Simulation summary

Formula  Symmetry  System  lab value  Theory  Remark  Result
RbNa2VO4  I-42m, #121  -  -  HSE06  -  formation energy -2.2 eV/atom
HfFe6Ge6  P6/mmm, #191  -2.4% biaxial strain in the (10-10) plane, other dimensions held  HfFe6Ge6 (P6/mmm): ordered moment 1.9 μB (for Fe, at a low temperature, by neutron diffraction, on a powder)  BLYP  -  density of states within about 0.4 eV of the Fermi level 0.932 states/eV per atom; spin polarisation near the Fermi level -41.98 %; largest spin moment on one atom 1.344 μB
ReSTe  F-43m, #216  -  -  PET-OMAD-S (machine-learned potential)  -  longitudinal speed of sound in a polycrystal 3.877 km/s; transverse speed of sound in a polycrystal 2.057 km/s; elastic Debye temperature 247.7 K
Ta4FeP  P4/mcc, #124  +1.2% biaxial strain in the (001) plane  -  SevenNet-l3i5 (machine-learned potential)  -  energy relative to the unstrained cell 2.572 meV/atom; mean in-plane stress, positive in tension 2.183 GPa
HgMn3Se3Te  P3m1  no spin  -  LDA  doubtful: it includes the strain energy of another functional's geometry  energy relative to the ferromagnetic start 944.7 meV per Mn atom
Cr2Cu3Ge  P63/mmc, #194  -  -  r2SCAN  not the ground state  reflectance at 589 nm 57.98 %; refractive index at 589 nm 2.459; extinction coefficient at 589 nm 3.383; refractive index at 193 nm 1.431; extinction coefficient at 193 nm 1.821
ordered SrS0.25Se0.75  Cmmm, #65  -  -  LDA  -  formation energy -2.2 eV/atom
Fr3HF2  P-3m1, #164  -  -  r²SCAN+SOC  -  volume 31 Å³/atom
BaCdZn2  R3m, #160  -  -  PBEsol  -  bulk modulus 39 GPa
Sr3PbTi2O9  P-3m1, #164  -  -  r2SCAN  -  mean electron effective mass 0.52 m_e
Nb6Au7  R-3m  -  -  PET-OMat-S (machine-learned potential)  -  lowest optical phonon at the zone centre (negative if imaginary) 11.69 cm⁻¹
La2FeAlO6  P4/mmm, #123  -  -  r²SCAN+SOC  -  theoretical band gap 0.3 eV
Bi6O8S  R-3  at 10 GPa  -  r²SCAN0  -  theoretical band gap 3.5 eV
Lu2AlSi2  Immm, #71  -  -  r²SCAN+SOC  doubtful: it includes the strain energy of another functional's geometry  formation energy -0.7 eV/atom
Ti5V  Amm2, #38  -  -  r2SCAN  -  volume 17 Å³/atom
Nb4Au  Fmmm, #69  -  -  r2SCAN  -  volume 18 Å³/atom